DFT results

We ran r²SCAN on orthorhombic AuCs2P (No. 63) and found that its average volume per atom is 35.2 Å3/atom.
We ran r²SCAN on cubic AlNiMnMg (No. 216) and found that its average volume per atom is 14.0 Å3/atom.
When orthorhombic FeKTeO6 (No. 74) is calculated with r2SCAN+rVV10, the average volume per atom is 13.0 Å3/atom.
When monoclinic FeCoBa2O6 (No. 9) is calculated with r2SCAN+U, the average volume per atom is 13.0 Å3/atom.
We ran GGA-PBE on cubic AgPtMg2 (No. 225) and found that its average volume per atom is 17.1 Å3/atom.
We ran r2SCAN+D4 on SbAs3S6 (P1) and found that its average volume per atom is 24.7 Å3/atom.
When BiGe3Te2 (R-3m) is calculated with r2SCAN+D4, the average volume per atom is 29.4 Å3/atom.
We ran r²SCAN on tetragonal SnRh2Zr2 (No. 127) and found that its average volume per atom is 18.6 Å3/atom.
When orthorhombic BiLi3F6 (No. 36) is calculated with r²SCAN, the average volume per atom is 10.4 Å3/atom.
When MnHPO3 (R-3) is calculated with PBE+U, the average volume per atom is 13.3 Å3/atom. In the lab, MnHPO3 (P21/c) shows a volume of 11.80 Å³/atom (diffraction).
We ran r²SCAN on SrMg3GeN4 (Cm) and found that its average volume per atom is 13.1 Å3/atom.
When KCuMnF6 (I4/mmm) is calculated with r2SCAN+U, the average volume per atom is 13.9 Å3/atom.
We ran r2SCANh on monoclinic Ta2La2N5F (No. 8) and found that its average volume per atom is 13.6 Å3/atom.
When triclinic CrO5S (No. 2) is calculated with r2SCAN+U, the average volume per atom is 11.5 Å3/atom.
When orthorhombic CrMnBr4 (No. 43) is calculated with r2SCAN+U+rVV10, the average volume per atom is 26.5 Å3/atom.
We ran r2SCAN+rVV10 on monoclinic MoVLiO6 (No. 8) and found that its average volume per atom is 11.4 Å3/atom.